Calculated properties

* MgO2Zn in P3m1, trigonal: revPBE (remark: doubtful: it includes the strain energy of another functional's geometry) formation energy per atom -1.9 eV atom⁻¹
* low cristobalite (O2Si), ε_[001] = -1.5%, uniaxial: HSE06@PBE computed minimum direct energy gap 7.340 eV [experimental value: unstrained O2Si (P42/mnm): optical gap 8.75 eV (single crystal, 290 K, optical absorption threshold)]
* S3SeSn2, 2D sheet: DFT-PBEsol unit-cell edge length a 3.687 Å, unit-cell edge length b 6.376 Å, mean nearest-neighbour (NN) spacing 2.592 Å, thickness between the outermost atoms 3.095 Å, min. Se–1NN distance 2.682 Å, maximum first-shell bond length around selenium 2.685 Å
* PbSnSTe in R3m, at 0.5 GPa: DFT-PBE lowest zone-centre optic mode frequency (negative when imaginary) 17.55 1/cm
* STeTi, 2D sheet, strained -1% along both in-plane axes: RPBE (remark: doubtful) average DOS within approximately ±0.2 eV of the Fermi level 0.412 states/eV per atom
* Al2IrRh in Fm-3m, cubic: DFT-PBE calculated density 10.63 g cm⁻³, mean nearest-neighbour (NN) spacing 2.607 Å, unit-cell edge length a 6.019 Å, average distance from the Rh site to its 8 nearest neighbors 2.607 Å
* AuPt in R-3m, rhombohedral: MACE-MPA-0 (machine-learned potential) bulk modulus K 200 GPa
* Ag7Nb in Im-3m, cubic: DFT-PBEsol (remark: doubtful: it includes the strain energy of another functional's geometry) formation energy per atom 0.4 eV atom⁻¹
* Ba2O6RuSc in Fm-3m, cubic: DFT-PBEsol computed E_gap 0.0 eV
* AuCl6GaRb2 in Fm-3m, cubic: HSE03 computed E_gap 0.2 eV
* Ca3In in Fm-3m, +2% biaxial strain in the (001) plane, other dimensions held: DFT-PBEsol average DOS within approximately ±0.2 eV of the Fermi level 0.705 states/eV per atom, average band velocity magnitude at E_F 4.100 10⁵ m/s, elastic strain energy 4.032 meV atom⁻¹, average in-plane stress (tensile positive) 1.067 GPa
* K8SeTe3 in Pm-3m, cubic: DFT-PBE Poisson's ratio (Voigt–Reuss–Hill average) 0.278, speed of sound (longitudinal, polycrystalline) 3.102 km s⁻¹, isotropic aggregate V_S 1.721 km s⁻¹, Debye temperature from elastic wave velocities 160.9 K
* In2SSe in P63mc, hexagonal: PBE+D3(BJ) stiffness matrix element C13 13.46 GPa, stiffness matrix element C33 40.05 GPa, stiffness matrix element C44 9.36 GPa, Poisson's ratio (Voigt–Reuss–Hill average) 0.277
* Nb6Zn7 in R-3m, rhombohedral: SCAN computed E_gap 0.0 eV
* BiLaO6Sc2 in R32, rhombohedral: CHGNet 0.3.0 (machine-learned potential) volume per atom 13 Å³ per atom
* phoenicochroite (CrO5Pb2), ε_[100] = -0.8%, uniaxial: DFT-r2SCAN lowest zone-centre optic mode frequency (negative when imaginary) 40.38 1/cm, direction-averaged optical dielectric constant 4.948, long-wavelength refractive index n_∞ averaged over polarisation directions 2.224 [experimental value: unstrained CrO5Pb2 (phoenicochroite, C2/m): refractive index 2.42 (least principal value, synthetic pigment)]
* Ge2NiRu in P21, monoclinic: PET-OMat-S (machine-learned potential) formation energy per atom -0.3 eV atom⁻¹
* NbO8Ti2V in C2/m, monoclinic: CHGNet 0.3.0 (machine-learned potential) volume per atom 11 Å³ per atom
* Au3Cu in Pm-3m: DFT-r2SCAN volume per atom 16 Å³ per atom [experimental value: volume 17.07 Å³/atom (diffraction)]
* Ge7Si in P3m1, trigonal: DFT-PBEsol volume per atom 23 Å³ per atom
* AsIMo in R3m, rhombohedral, ε_[1-100] = +2%, uniaxial: r²SCAN+rVV10 computed E_gap 0.0 eV
* O2Sr in Cmmm, orthorhombic, pressurized to 4 GPa: DFT (LDA) enthalpy with the I4/mmm phase taken as zero 135.4 meV atom⁻¹
* IIn2P in R3m, rhombohedral: r²SCAN+D3(BJ) computed E_gap 1.1 eV
* 1T-TiTe2 in P-3m1, +1% biaxial strain in the (0001) plane: PBE+D3(BJ) volume per atom 26 Å³ per atom [experimental value: unstrained TiTe2 (P-3m1): volume 26.76 Å³/atom (diffraction)]
* Pb3Sn2ZnTe6 in P4mm: HSEsol (remark: doubtful: the gap is so narrow that the bands may be crossed or inverted) computed minimum direct energy gap 0.651 eV
* NbOS in Cmmm, orthorhombic, pressurized to 6 GPa: DFT (LDA) computed E_gap 0.0 eV
* InGaP2 in P3m1: PET-OMat-S (machine-learned potential) (remark: without LO-TO splitting) highest phonon wavenumber at q = 0 (without LO–TO splitting) 341 1/cm [experimental value: InGaP2 (alloy, F-43m): highest zone-centre phonon 372 cm⁻¹ (infrared transmission)]
* AlInP2 in R3m, rhombohedral, +2% (0001) biaxial strain: HSE03 computed minimum direct energy gap 1.754 eV [experimental value: Al0.5In0.5P (alloy, F-43m): smallest direct gap 2.69 eV (film, 5 K)]
* monteponite (CdO): PBE+D3 (remark: doubtful) average DOS within approximately ±0.4 eV of the Fermi level 0.045 states/eV per atom
* TaZr in P-3m1, trigonal: DFT-PBEsol average DOS within approximately ±0.2 eV of the Fermi level 1.480 states/eV per atom, average band velocity magnitude at E_F 3.000 10⁵ m/s
* MoO6W in P4mm, tetragonal, pressurized to 9 GPa: PET-MAD-S 1.6 (machine-learned potential) volume per atom 13 Å³ per atom
* B2Fe2NiPd in Fmm2, orthorhombic: DFT-PBE net spin moment 0.7 μB/atom